Computed values

Task: estimate the SevenNet-l3i5+D3(BJ) (machine-learned potential) result for demicheleite-(Br) (bismuth sulfide bromide).
Answer: volume 26.9 Å^3/atom
When it is measured, the volume is 26.00 Å³/atom (diffraction).

Task: estimate the DFT-LDA result for GeSc2SeTe3 (Imm2) (+3% uniaxial strain along [010]).
Answer: strain energy 9.693 meV per atom and uniaxial stress σ (positive in tension) 4.020 GPa